Simulation summary

Y₂MnTe₄ (yttrium manganese telluride) in #166 was studied in r2SCAN+rVV10, where its formation energy per atom equals -1.27 eV atom⁻¹.
Cs₂CoO₃ (cesium cobalt oxide) in #64 was studied in r²SCAN, where its formation energy per atom equals -1.47 eV atom⁻¹.
Ti₂Fe₃Si (titanium iron silicide) in #194 was studied in r²SCAN, where its formation energy per atom equals -0.49 eV atom⁻¹. Measurements on Ti2Fe3Si (alloy, P63/mmc) find a formation enthalpy of -335.4 kJ/mol (isoperibolic calorimetry).
ScNiAs (scandium nickel arsenide) in #189 was studied in r2SCAN+rVV10, where its formation energy per atom equals -1.07 eV atom⁻¹.